Within PBEsol, Mg1 Se3 Ti1 (R3̄, rhombohedral) (remark: doubtful: the gap is so narrow that the bands may be inverted) is found to have a hole eff. mass (directional harmonic avg.) of 0.274 mₑ.
C1 Cd1 N2 (R3̄m, rhombohedral) was studied in r²SCAN (remark: doubtful), where its hole eff. mass (directional harmonic avg.) equals 0.858 mₑ.
Within PBE, YCuO2 (R-3m) (on the lattice of LaCuO2) is found to have a hole eff. mass (directional harmonic avg.) of 1.789 mₑ.
Within mBJ, Al1 N2 Sc1 (P4/mmm, tetragonal) (+3.6% [110] uniaxial strain) is found to have a hole eff. mass (directional harmonic avg.) of 0.398 mₑ.
α-AlH₃ (at a pressure of 15 GPa) was studied in LDA (VWN), where its hole eff. mass (directional harmonic avg.) equals 0.630 mₑ.
Ga2AlPSb2 (I-4m2) was studied in PBEsol, where its hole eff. mass (directional harmonic avg.) equals 0.111 mₑ, its shear modulus (VRH average) equals 34.23 GPa, its Hill Young's modulus EH equals 86.29 GPa, its elastic stiffness constant C11 equals 112.0 GPa and its elastic stiffness constant C12 equals 22.86 GPa.
B2 Ga1 N2 P1 (P3m1, trigonal) was studied in PBE, where its hole eff. mass (directional harmonic avg.) equals 0.376 mₑ.
Al2 N3 Sc1 (I4̄m2, tetragonal) was studied in SCAN (remark: doubtful), where its hole eff. mass (directional harmonic avg.) equals 1.761 mₑ.
alpha-quartz SiO2 (P3121) (+2% biaxial strain in the (0001) plane) was studied in LDA (remark: doubtful), where its hole eff. mass (directional harmonic avg.) equals 3.506 mₑ.
Within PBEsol, Al1 B1 P1 Sb1 (P3m1, trigonal) is found to have a hole eff. mass (directional harmonic avg.) of 0.275 mₑ, a shear modulus (VRH average) of 58.02 GPa, a Hill Young's modulus EH of 143.6 GPa, an elastic stiffness constant C11 of 180.9 GPa and an elastic stiffness constant C12 of 49.57 GPa.
B1 Ga1 N1 P1 (P3m1, trigonal) (ε_biax = +2.4% in the (0001) plane) was studied in AM05, where its hole eff. mass (directional harmonic avg.) equals 0.386 mₑ, its E_strain equals 16.34 meV/atom and its avg. in-plane stress (+ = tension) equals 9.020 GPa.
CdCl2-type CdBr₂ (R3̄m, rhombohedral) (+1.5% [112̄0] uniaxial strain) was studied in PBE+D3(BJ) (remark: doubtful), where its hole eff. mass (directional harmonic avg.) equals 1.238 mₑ.
Within r²SCAN+D3(BJ), 1T-SnS₂ (ε_biax = -0.5% in the (0001) plane) (remark: doubtful) is found to have a hole eff. mass (directional harmonic avg.) of 1.458 mₑ.
Within PBE+D4, MgO (Fm-3m) (+4.5% shear strain between [001] and [110]) is found to have a hole eff. mass (directional harmonic avg.) of 0.868 mₑ, an E_strain of 8.718 meV/atom and a shearing stress of 6.623 GPa.
cristobalite-type BPO₄ (I4̄, tetragonal) was studied in PBEsol (remark: doubtful), where its hole eff. mass (directional harmonic avg.) equals 3.662 mₑ.
Be1 S2 Zn1 (P3m1, trigonal) (+3% [0001] uniaxial strain) was studied in LDA (VWN), where its hole eff. mass (directional harmonic avg.) equals 0.517 mₑ.
Hg1 Mg1 S2 (P4̄m2, tetragonal) (-3% [001] uniaxial strain) was studied in PBE+D3(BJ), where its hole eff. mass (directional harmonic avg.) equals 0.346 mₑ, its E_strain equals 1.694 meV/atom and its stress along the uniaxial loading direction (positive for tension) equals -0.553 GPa.
Within PBE+D3(BJ), brucite MgH₂O₂ is found to have a hole eff. mass (directional harmonic avg.) of 1.296 mₑ, a shear modulus (VRH average) of 42.67 GPa, a Hill Young's modulus EH of 102.3 GPa, an elastic stiffness constant C11 of 164.3 GPa and an elastic stiffness constant C12 of 46.27 GPa. As measured, MgH2O2 (P-3m1) has a shear modulus of 35.8 GPa (Brillouin elastic constants), a C11 of 156.7 GPa (brucite, trigonal, single crystal, 300 K, Brillouin scattering) and a C12 of 44.4 GPa (brucite (CdI2-type, trigonal), single crystal, 300 K, Brillouin spectroscopy).
Within PBE, C1 O3 Zn1 (R3̄c, rhombohedral) (cell parameters taken from CdCO₃) is found to have a hole eff. mass (directional harmonic avg.) of 2.319 mₑ.
rock-salt BaTe (Fm-3m) (+1.5% uniaxial strain along [110]) was studied in rSCAN, where its hole eff. mass (directional harmonic avg.) equals 0.411 mₑ, its E_strain equals 1.103 meV/atom and its stress along the uniaxial loading direction (positive for tension) equals 0.554 GPa.
Within PBEsol, As1 K1 S2 (R3̄m, rhombohedral) (remark: doubtful) is found to have a hole eff. mass (directional harmonic avg.) of 1.016 mₑ.
Within PBEsol, Al1 As2 Ga2 P1 (I4̄m2, tetragonal) is found to have a hole eff. mass (directional harmonic avg.) of 0.171 mₑ, a shear modulus (VRH average) of 44.63 GPa, a Hill Young's modulus EH of 111.7 GPa, an elastic stiffness constant C11 of 142.9 GPa and an elastic stiffness constant C12 of 27.37 GPa.
BN (P-6m2) was studied in LDA (remark: doubtful), where its hole eff. mass (directional harmonic avg.) equals 0.913 mₑ.
Zn2STe (P3m1) (at 2 GPa) was studied in PBEsol (remark: doubtful: the gap is so narrow that the bands may be inverted), where its hole eff. mass (directional harmonic avg.) equals 0.234 mₑ.